Simulation summary

crystal & symmetry & system & theory & remark & result & measured \\
\hline
Nb5Ag & P4/mmm & on the lattice of Nb5Cu & HSE & - & lowest zone-center optical phonon frequency (negative if imaginary) 64.11 cm^-1 & - \\
F2Hg & Pnma, No. 62 & - & HSE & - & lowest zone-center optical phonon frequency (negative if imaginary) 32.78 cm^-1 & - \\
Ag2Al4CuPt & P3m1, No. 156 & - & GGA-PBEsol & - & lowest zone-center optical phonon frequency (negative if imaginary) 24.34 cm^-1 & - \\
AsCdMn2N & Cmcm, No. 63 & - & GGA-PBEsol & - & D_calc 7.612 g/cm3; average nearest-neighbor distance ⟨dNN⟩ 2.041 angstrom; lattice parameter a 3.609 angstrom; unit-cell edge length b 11.00 angstrom; unit-cell parameter c 6.842 angstrom; ⟨d⟩ from the Cd site to its 4 NNs 2.563 angstrom & - \\
CsCl-type AlNi & - & +3% shear strain between [110] and [001] & LDA & - & computed bandgap energy 0.00 eV & unstrained AlNi (CsCl structure, Pm-3m): band gap 0 eV (metallic, no gap) \\
AlGaSb2O8 & P2 & - & r2SCAN+D3(BJ) & - & mean high-frequency relative permittivity 3.954; isotropically averaged refractive index n(λ → ∞) 1.988 & - \\
Nb5Pt & Cmmm, No. 65 & - & PET-OMat-S (machine-learned potential) & - & lowest zone-center optical phonon frequency (negative if imaginary) 91.61 cm^-1 & - \\
BeCd3S3Te & P3m1, No. 156 & - & PET-OMAD-S (machine-learned potential) & - & formation energy from the elements -0.52 eV/atom & - \\
HfN2SeZr & C2/m, No. 12 & - & optB88-vdW & doubtful: it includes the strain energy of another functional's geometry & formation energy from the elements -1.83 eV/atom & - \\
Pt2Ti & I4/mmm, No. 139 & - & HSE & - & DOS within ~0.2 eV of EF 0.388 states/eV per atom; average electron speed at the Fermi level 4.027 10⁵ m/s & - \\
NbTi2Zn & I4/mmm, No. 139 & - & PET-OMat-S (machine-learned potential) & - & volume 16.6 A^3/atom & - \\
Ge2Si3Sn & P3m1, No. 156 & - & SCAN+rVV10 & - & formation energy from the elements 0.11 eV/atom & - \\
MoPb2 & I4/mcm, No. 140 & - & PET-OMat-S (machine-learned potential) & - & bulk modulus B 91 GPa & - \\
Ba5P4 & Cmce, No. 64 & +1.5% biaxial strain in the (001) plane & r²SCAN & - & lowest zone-center optical phonon frequency (negative if imaginary) 18.99 cm^-1; mean high-frequency relative permittivity 8.080; isotropically averaged refractive index n(λ → ∞) 2.843 & - \\
Ag5AsBa2SSe5 & Cm, No. 8 & - & r²SCAN & - & hole effective mass (harmonic mean over directions) 1.021 m_0 & - \\
AlP & P42/mnm & +1.5% uniaxial strain along [001] & HSE & - & computed minimum vertical band gap 2.353 eV & unstrained AlP (F-43m): smallest direct gap 3.62 eV (experimental value from Madelung's handbook) \\
zinc-blende BeS & F-43m, No. 216 & +1.5% biaxial strain in the (110) plane & SevenNet-0+D3(BJ) (machine-learned potential) & - & volume 14.3 A^3/atom & - \\
Cd2S4SeZn3 & I-4m2, No. 119 & - & r²SCAN & without LO-TO splitting & highest optical phonon frequency at Γ 316 cm^-1 & - \\
CuMgN & P4_2/mmc, No. 131 & - & SCAN & - & computed bandgap energy 0.15 eV & - \\
γ-InSe & - & - & r2SCAN+D4 & - & computed bandgap energy 0.82 eV & band gap 1.35 eV (at an unstated temperature, from exciton peaks in transmission) \\
Au4Ta & I4/mmm, No. 139 & - & LDA & - & DOS within ~0.4 eV of EF 0.445 states/eV per atom & - \\
GeTaTi & Pmmn, No. 59 & - & PET-OMAD-S (machine-learned potential) & - & volume 16.7 A^3/atom & - \\
CaMgSe2 & Cmcm & - & GGA-PBEsol & - & electron band mass 0.23 m_0 & - \\
NiF3 & Pm-3m & - & PBEsol+U & - & DOS within ~0.2 eV of EF 0.291 states/eV per atom; average electron speed at the Fermi level 3.188 10⁵ m/s; spin polarization P close to the Fermi level 73.26 %; largest atomic spin magnetic moment 1.259 μB & - \\